Simulation summary

Crystal	Symmetry	Case	measured	Theory	Remark	Result
Rb2KAsF6	Fm-3m	+2.25% shear strain between [001] and [110]	-	MS2	-	computed band gap Eg 4.7 eV
AuScAsCl	P3m1	-	-	rev-vdW-DF2	doubtful	mean Fermi velocity ⟨vF⟩ 1.791 10⁵ m/s
Y3Sc2BN6	P2/m	-	-	r2SCAN	-	computed direct gap Eg,dir 0.709 eV
Ti2Rh5Co2Al5	P4mm	-	-	PBEsol	-	net magnetization 0.0 μ_B/atom
Pb2TiSiO6	P4/mmm	at 5 GPa	-	PBE	-	cell parameter a 5.354 Å; cell length c 3.904 Å; density ρ 8.700 g/cc; average nearest-neighbor distance ⟨dNN⟩ 2.020 Å; minimum distance from Pb to its nearest neighbors 2.677 Å; first-shell Pb bond distance (max.) 2.721 Å
Cd2SnSe2Te	Imm2	-	-	PET-MAD-S 1.6 (machine-learned potential)	-	min. optical phonon freq. at Γ (imag. as negative) -49.10 1/cm
Ag6InSn	Pmm2	+1.5% biaxial strain in the (100) plane	-	r2SCAN	-	cell volume per atom 19 Å³ per atom
InGa3Al2N6	Cm	-3% biaxial strain in the (010) plane	-	PBEsol	-	cell parameter a 16.27 Å; lattice constant b 3.283 Å; cell length c 5.050 Å; density ρ 5.687 g/cc; average nearest-neighbor distance ⟨dNN⟩ 1.901 Å; minimum distance from Ga to its nearest neighbors 1.895 Å
B1 indium(III) nitride	-	at 3 GPa	InN (rocksalt, Fm-3m) at ambient pressure: bulk modulus = 170 GPa	GFN1-xTB (tight binding)	-	bulk modulus B0 140 GPa
4H-carborundum	-	-	SiC (R3m): volume = 10.36 Å³/atom (diffraction)	GFN1-xTB (tight binding)	-	cell volume per atom 11 Å³ per atom
HfZrCuAl	F-43m	-	-	PBEsol	-	cell volume per atom 18 Å³ per atom
VF2	P42/mnm	-	-	WC+U	-	maximum local spin moment 2.474 μB
B1 sodium bromide	-	-	volume = 26.64 Å³/atom (diffraction)	MACE-MPA-0 (machine-learned potential)	-	cell volume per atom 28 Å³ per atom
SnGeS2	P4/mmm	-	-	MACE-MPA-0 (machine-learned potential)	-	bulk modulus B0 67 GPa
2H-copper indium oxide	-	+2.4% biaxial strain in the (0001) plane	unstrained CuInO2 (3-layer polytype, R-3m): highest zone-centre phonon = 678 cm⁻¹ (powder, Raman)	PBE	without LO-TO splitting	highest optical phonon frequency at Γ 670 1/cm
ordered Sc0.8Ga0.2N	C2/m	-	-	PBE	-	cell volume per atom 11 Å³ per atom
α-titanium	P63/mmc	-	-	r2SCAN	-	electronic density of states near the Fermi level (within about 0.2 eV) 0.902 states/eV per atom; mean Fermi velocity ⟨vF⟩ 3.164 10⁵ m/s
CsAsI4	Cmmm	-	-	LDA	-	computed band gap Eg 0.9 eV
Rb2GeSe3	C2/m	+1.5% biaxial strain in the (001) plane	-	PBEsol	-	first-shell Ge bond distance (max.) 2.442 Å; strain perpendicular to the (001) plane -0.893 %
K6Si2O7	P21/c	+2.4% uniaxial strain along [010]	-	r2SCAN	-	first-shell Si bond distance (max.) 1.687 Å; mean lateral strain ε_lat -0.831 %
antiperovskite Mn3PdN	-	-	-	PBEsol	not the ground state	second-order elastic constant C12 116.4 GPa; second-order elastic constant C44 78.53 GPa
CdZn3S2Se2	P3m1	at 6 GPa	-	HSE06+D3(BJ)-ATM	-	computed band gap Eg 1.9 eV
lithium orthoantimonate	I4/mmm	-	Li3SbO4 (P2/c): volume = 9.49 Å³/atom (293 K, diffraction)	PET-OMAD-S (machine-learned potential)	-	cell volume per atom 9 Å³ per atom
HgZnS2	P3m1	-	-	Stillinger-Weber (force field)	-	GH 28.12 GPa; Young's modulus (Voigt–Reuss–Hill average) 76.13 GPa; second-order elastic constant C11 130.4 GPa; second-order elastic constant C12 67.40 GPa; second-order elastic constant C13 63.99 GPa; second-order elastic constant C33 130.2 GPa
La2RuAlO6	P4/mmm	-	-	PBE	-	electronic density of states near the Fermi level (within about 0.2 eV) 0.281 states/eV per atom; GH 73.98 GPa; Young's modulus (Voigt–Reuss–Hill average) 196.8 GPa; second-order elastic constant C11 275.8 GPa; second-order elastic constant C12 167.5 GPa; second-order elastic constant C13 119.7 GPa
Cs2AuCuO2	C2/m	-	-	PBE	-	ΔEf -0.9 eV/atom
FeCo2Pd	P4/mmm	-	-	EAM (force field)	-	second-order elastic constant C44 87.31 GPa; Poisson's ratio (Voigt–Reuss–Hill average) 0.353; polycrystalline P-wave velocity 5.031 km/s; transverse elastic wave velocity in the polycrystal 2.399 km/s; θD^el 347.4 K
titanium orthosilicate	P63mc	-	-	PBE0+D3(BJ)-ATM	-	computed direct gap Eg,dir 6.639 eV
AuO2	Fm-3m	-	-	r2SCAN	-	density ρ 11.21 g/cc; average nearest-neighbor distance ⟨dNN⟩ 2.225 Å; cell parameter a 5.138 Å; shortest Au–X distance (X any atom) 2.225 Å
ordered CdS0.75Se0.25	Pm	-	CdS0.75Se0.25 (alloy, P63mc): refractive index = 2.32 (film, transmission)	r2SCAN	-	min. optical phonon freq. at Γ (imag. as negative) 35.43 1/cm; direction-averaged optical dielectric constant 5.657; orientationally averaged refractive index in the long-wavelength limit 2.378
CaMgCl4	C2/m	C2/m order with 67% unlike pairs	-	PBE+D3(BJ)	-	density ρ 2.296 g/cc; average nearest-neighbor distance ⟨dNN⟩ 2.552 Å
PtNi3Al4	Pm	-	-	SevenNet-l3i5 (machine-learned potential)	without LO-TO splitting	highest optical phonon frequency at Γ 364 1/cm